Calculated properties

Compound; Symmetry; Case; Functional; Remark; Result; observed
Nb2CSe2; P-3m1; isolated sheet, 2-layer stack; vdW-DF-C09; -; cleavage energy 0.43 J/m²; -
H2NiC2N4; Pnnm; Bi_Ni, 1 out of 4; r2SCAN; -; "net μ_spin per cell 5 μB; largest on-site spin moment 1.571 μB"; -
La2YMn4Sn4; Immm; -; PET-OMat-S (machine-learned potential); not the ground state; "Hill shear modulus 31.45 GPa; VRH Young's modulus 79.64 GPa; highest Γ-point phonon frequency of the simulation cell 198.3 cm⁻¹; energy of mixing ΔE_mix (reference states: La3Mn4Sn4 and Y3Mn4Sn4, both in space group Immm) 1.533 meV atom⁻¹; Poisson's ratio from the Hill-averaged bulk and shear moduli 0.266; polycrystalline P-wave velocity 3.803 km/s"; -
Al2SiTe; I-42d; (110) surface, 10.5-Å-thick slab; HISS; -; electron affinity 4.34 eV; -
Mg4In2AsPN8; Pm; -; MS-B86bl; -; average volume per atom 12.6 Å3/atom; -
RuCo2Ni2Al5; Amm2; -; r2SCAN+rVV10; doubtful: it includes the strain energy of another functional's geometry; formation enthalpy -0.64 eV/atom; -
L12 Pt3Al; -; Be_Al, 1 out of 8; PET-OMat-S (machine-learned potential); -; ΔE_sub 1.65 eV; -
TlCrO2Cl2; Pmm2; isolated sheet, 2-layer stack; vdW-DF2; doubtful; WF 6.80 eV; -
AsNbO4; P-1; sheet, 2 layers; HSE06+D3; -; "average nearest-neighbour interatomic distance 1.809 Å; vertical height h between the lowest and highest atoms 10.78 Å; average spacing between adjacent layers 6.653 Å"; -
Pd7CuAu; Cm; -; PET-OMAD-S (machine-learned potential); -; "transverse acoustic velocity v_T in polycrystalline form 1.883 km/s; Debye temperature (elastic) 259.9 K"; -
Ca2IrRhO6; C2/m; -; r2SCAN; -; average volume per atom 11.3 Å3/atom; -
Pd4Ag; Immm; (110) surface, 9.0 Å film; HISS; -; D(E) averaged from about 0.2 eV below to about 0.2 eV above E_F 0.643 states/eV per atom; -
Ga8Al4As2BiSb9; Pm; closely spaced impurity pair; r2SCAN+rVV10; doubtful: it includes the strain energy of another functional's geometry; pair binding energy (negative = bound) -0.005 eV; -
BaIn6Al2; P4/mmm; -; HSE06; -; D(E) averaged from about 0.4 eV below to about 0.4 eV above E_F 0.447 states/eV per atom; -
ordered RuAs1.5P0.5; Pm; Re_Ru (next to 5 As and 1 P), 1 out of 8; HSE06; doubtful; calculated maximum gap around the Fermi energy 0.279 eV; -
LaAuZn2In; I-4m2; (100) surface, 8.7-Å-thick slab; HSE06; -; calculated E_gap 0.00 eV; -
TiSn2PtS8; P2/m; neutral Pt_i, 24-atom supercell, elemental reference states; r2SCAN+D3(BJ)-ATM+SOC; -; formation enthalpy 0.69 eV; -
LaLuO3 (lanthanum lutetium oxide); P3m1; -; HSE06@PBE; -; calculated direct band gap 6.099 eV; LaLuO3 (Pnma): optical gap = 5.6 eV (at an unstated temperature, on a single crystal)
full-Heusler ScPd2Pb; -; neutral Vac_Sc, 32-atom supercell, elemental reference states; rMS-RPBEl; doubtful: it includes the strain energy of another functional's geometry; formation enthalpy 2.92 eV; -
HfNi4Al3; R-3m; neutral Vac_Ni (next to 5 Al, 3 Hf and 6 Ni), supercell size: 32 atoms; vdW-DF3-opt1; -; D(E) averaged from about 0.4 eV below to about 0.4 eV above E_F 0.514 states/eV per atom; -
TaNi6Zn; P-6m2; neutral Zn_Ni (site 1 of 2), 24-atom supercell, elemental reference states; vdW-DF-cx; doubtful: it includes the strain energy of another functional's geometry; formation enthalpy 0.25 eV; -
RhPdGa; I4mm; -; PBEsol; -; formation enthalpy -0.47 eV/atom; -
Mg2ZnCdTe4; I-4; -; SCAN+rVV10; doubtful: it includes the strain energy of another functional's geometry; energy of mixing ΔE_mix (reference states: MgZnTe2 and MgCdTe2, both in space group I-42d) 2.065 meV atom⁻¹; -
BaPtAuBiSb; P2_1/m; -; PET-OMat-S (machine-learned potential); -; bulk modulus B 65 GPa; -